First-principles data

Crystal  Symmetry  Case  lab value  Method  Remark  Result
chalcopyrite CuBS2(1 0 2) surface  -  -  -  r2SCAN+rVV10  -  surface energy σ 0.7 J m-2
AlHS  Pnnm  -  -  r2SCAN+rVV10  -  total magnetic moment per atom 0.0 μB/atom
ScRhAu2  P4/mmm  -  -  r2SCAN  -  mass per unit volume 13.54 g/cm³; electronic DOS g(EF) 0.175 per eV per atom
Mg2Cd3TeS4  C2  -  -  HSE06  -  calculated band gap Eg 2.6 eV
NiAsO3(-1 2 1) surface  P1  -  -  r2SCAN+U  -  surface energy σ 0.8 J m-2
zinc tin fluoride ZnSnF6  R-3  -  -  r2SCAN+rVV10  -  shear modulus 30 GPa; Young's modulus E 71 GPa
trigonal Fe3B7O13I boracite  -  -  -  PBEsol+DMFT at 600 K  -  magnetic-ion contribution to the states at the poorer edge of the DMFT gap (0 if there is no gap or a wide band sets it) 86 %
samarium iron germanide Sm2FeGe4  Amm2  -  -  PBEsol+DMFT at 600 K with a fixed double counting, paramagnetic  4f levels left out; 4f moments left out  Eg (DMFT, paramagnetic) 0.0 eV; effective mass enhancement from dynamical mean-field theory 1.65; DMFT Sommerfeld coefficient per mole of formula units 24.4 mJ/(mol K²); DMFT instantaneous local magnetic moment 1.903 Bohr magnetons; long-time local moment from DMFT 0.91 Bohr magnetons
CaAl2O4  P21/c  -  -  r2SCAN  -  incompressibility 90 GPa
alpha-SrMnO3  P6_3/mmc  -  -  r2SCAN+U  -  total magnetic moment per atom 0.0 μB/atom
AlTeI  Pnnm  (010) surface  -  r2SCAN  -  ionization potential 6.2 eV
barium silicide BaSi  Cmcm  -  formation enthalpy = -100 kJ/mol (give or take 0.03, by Knudsen effusion)  r2SCAN  -  E_form -0.5 eV atom⁻¹